{"compound": "Ir", "space_group": "Im-3m", "measured": "Ir (Fm-3m): volume 14.15 Å³/atom (diffraction)", "method": "LAK", "remark": "doubtful", "mean atomic volume [A^3/atom]": 15.7}
{"compound": "PtPdTe4", "space_group": "P21/c", "method": "PBEsol", "mean atomic volume [A^3/atom]": 23.8}
{"compound": "HfZr2N3", "space_group": "I4/mmm", "method": "PBEsol", "lowest ω_opt(Γ) (< 0 if imaginary) [1/cm]": 145.5}
{"compound": "PbTiO₂S", "space_group": "Pmm2", "system": "P = 6 GPa", "method": "HSE06", "computed band gap [eV]": 0.98}
{"compound": "Sc₂YAlO₆", "space_group": "P6̄m2", "system": "P = 16 GPa", "method": "LDA", "remark": "doubtful", "lattice constant c [Å]": 11.23}
{"compound": "ZrMoPd₆", "space_group": "Pmm2", "method": "LAK", "N(E) within ~0.2 eV of E_F [states/eV per atom]": 0.628}
{"compound": "Nb₂WMoS₈", "space_group": "P3m1", "system": "(0001)-plane biaxial strain: +3%", "method": "LDA", "remark": "doubtful", "N(E) within ~0.4 eV of E_F [states/eV per atom]": 0.372}
{"compound": "MoSnS₄", "space_group": "P6̄m2", "method": "optB88-vdW", "mean atomic volume [A^3/atom]": 20.5}